Simulation summary

| crystal | space group | method | volume per atom [A^3/atom] | experiment |
|---|---|---|---|---|
| Ta2Mo8Ge3Si3 | C2 | PBE | 15.2 | - |
| cubic iron | Fm-3m, No. 225 | PET-OMat-S (machine-learned potential) | 10.3 | Fe (Im-3m): volume 11.70 Å³/atom (8 K, diffraction) |